Q: What does GGA-PBE give for monoclinic zirconium oxide?
A: The theoretical electronic band gap is 3.67 eV.
As measured, it has a band gap of 5.5 eV.

Task: estimate the GGA-PBEsol result for Ta6GeSi (Pm-3, cubic) (+1% isotropic strain within the (001) plane).
Answer: near-Fermi-level density of states (DOS, window half-width ≈ 0.2 eV) 1.044 states/eV per atom, strain energy per atom 3.885 meV per atom and half-trace of the in-plane stress tensor (compression negative) 3.800 GPa